DFT (LDA) predicts that PdGaF6 in C2/m (remark: doubtful: the average over energy may be far from the value at the Fermi level itself, and can even change the other way) has a density of states within about 0.2 eV of the Fermi energy of 0.677 states/eV per atom.
DFT (LDA) predicts that FeSnAl in I4mm (on the lattice of FeGaAl) has a density of states within about 0.2 eV of the Fermi energy of 0.556 states/eV per atom, a Fermi velocity averaged over the Fermi surface of 2.624 10⁵ m/s, a spin polarization ratio near the Fermi energy of -47.12 % and a largest on-site spin moment of 0.517 Bohr magnetons.
MACE-MPA-0 (machine-learned potential) gives Ca6Cd2N in Fm-3m (-1% biaxial strain in the (111) plane) an E_strain of 1.151 meV per atom and an average in-plane stress (tensile positive) of -0.651 GPa.
DFT (LDA) predicts that C10H8Cl2F2N2Pt in P-1 (at 1.5 GPa) has a calculated lowest direct bandgap of 2.195 eV.
HSE06+D3(BJ) predicts that NbMo3Se7Te in P3m1 has a calculated band-gap energy of 0.00 eV.
PET-OMAD-S (machine-learned potential) gives Cs2Se5 in C2/m (remark: without LO-TO splitting) an ω_max(Γ) of 257 cm^-1.
DFT-r2SCAN gives RuNb3CrN5 in Imm2 a density of states within about 0.2 eV of the Fermi energy of 0.383 states/eV per atom, a spin polarization ratio near the Fermi energy of 20.44 % and a largest on-site spin moment of 2.949 Bohr magnetons.
DFT-HSE06 predicts that KNp2Te6 in Immm (+1% biaxial strain in the (001) plane) has a density of states within about 0.2 eV of the Fermi energy of 0.318 states/eV per atom.
r²SCAN+D3(BJ)-ATM predicts that Y3GaO6 in R3 has an effective mass of electrons of 0.48 m0.
DFT-HSE06 predicts that HfFeCo4 in F-43m (remark: doubtful: it includes the strain energy of another functional's geometry) has a ΔEf of -0.15 eV per atom.
DFT-r2SCAN predicts that ZrCu3S4 in P-43m (-1% biaxial strain in the (001) plane) has a mass per unit volume of 4.060 g/cc, a mean nearest-neighbor separation of 2.391 angstrom, a shortest bond length from Cu to its first coordination sphere of 2.390 angstrom, a largest Cu–ligand distance in the first coordination shell of 2.392 angstrom and a lattice strain perpendicular to the (001) planes of 0.328 %.
SCAN gives YP in Cmcm a volume of 22.3 Å^3/atom. As measured, YP (Fm-3m) has a volume of 22.57 Å³/atom (diffraction).
PET-OMat-S (machine-learned potential) predicts that CuPtNi2Al2 in Amm2 (-1.6% uniaxial strain along [001]) has an E_strain of 1.178 meV per atom and a tension-positive uniaxial stress of -1.754 GPa.
DFT-r2SCAN predicts that Nb4Mo in R-3m has a volume of 17.4 Å^3/atom.
DFT-PBEsol gives Sn4Ge7C5 in Pm a density of states within about 0.4 eV of the Fermi energy of 0.273 states/eV per atom.
MGGAC gives CrCoPt2 in P4/mmm (+4.5% biaxial strain in the (001) plane, other dimensions held) (remark: doubtful) a Fermi velocity averaged over the Fermi surface of 2.697 10⁵ m/s.
rev-vdW-DF2 gives TaW3Se8 in Imm2 a density of states within about 0.4 eV of the Fermi energy of 0.307 states/eV per atom.
DFT-HSE06 gives Al3Ga3S6TeSe2 in Cm (+3% biaxial strain in the (001) plane) a volume of 24.7 Å^3/atom.
rVV10 gives Ne in Fm-3m a calculated band-gap energy of 11.75 eV. In experiments on Ne (Fm-3m), the band gap is 21.58 eV (at an unstated temperature, by optical transmission, on a film).
rMS-RPBEl predicts that ordered W0.5Mo0.5Co in P4/mmm has a ΔEf of 0.06 eV per atom.
DFT-HSE06 predicts that LiLa2TaO6 in P21/c (at 12 GPa) has a volume of 11.8 Å^3/atom.
DFT-HSE06 predicts that HgMoF6 in Fm-3m has a calculated band-gap energy of 0.41 eV.
HSE06+D3 predicts that C6H18AlCl3N2 in Pnma has a largest Al–ligand distance in the first coordination shell of 2.183 angstrom.
r²SCAN0 gives Ag6Si2O7 in P2/c (remark: doubtful: the cell may not be fully relaxed) a median optical excitation energy of 8.683 eV.